Computed values

At the DFT-r2SCAN level, tetragonal scheelite BiVO4 shows a lowest optical phonon at the zone centre (negative if imaginary) of 55.50 cm⁻¹.
At the PET-OMAD-S (machine-learned potential) level, Cs2RbTlCl4 (space group I4/mmm, No. 139) (+2% [001] uniaxial strain) shows an energy relative to the unstrained cell of 1.505 meV/atom and a uniaxial stress, positive in tension of 0.615 GPa.
According to DFT-PBEsol, cubic perovskite SrNbO3 (space group Pm-3m) has a volume of 13.0 Å³ per atom. Experiment gives SrNbO3 (Pnma) a volume of 13.07 Å³/atom (diffraction).
According to PET-MAD-S 1.6 (machine-learned potential), Cs3RbAu4 (space group Pm-3m) has a bulk modulus of 11 GPa.
At the PET-OMat-S (machine-learned potential) level, Ag4SiGeTe6 (space group Cm, No. 8) shows a volume of 31.8 Å³ per atom.
According to DD-PBE0+SOC, TaSbV2O10 (space group Amm2) has a calculated smallest direct gap of 3.741 eV.
At the SG4 level, Al2AsSb (space group R3m) shows a lowest optical phonon at the zone centre (negative if imaginary) of 52.67 cm⁻¹.
At the TM level, Pd3TeSe (space group R3, No. 146) shows a density of states within about 0.4 eV of the Fermi level of 0.370 states/eV per atom and an energy of mixing from Pd3Te2 and Pd3Se2 in the R32 structure of -4.674 meV/atom.
According to SevenNet-l3i5 (machine-learned potential), KCuCl2 (space group R-3m, No. 166) ((0001)-plane biaxial strain: -1%) has an energy relative to the unstrained cell of 0.152 meV/atom and a mean in-plane stress, positive in tension of -0.062 GPa.
According to MGGAC, BiSbTe2S (space group P2/m, No. 10) has a hole mass (harmonic mean over directions) of 0.196 m_e.
At the DFT-HSE06 level, Ta4ZrRh (space group P4/mmm) shows a calculated band gap of 0.00 eV.
At the TM level, Na2GeBr4 (space group Cmmm, No. 65) shows a volume of 27.9 Å³ per atom.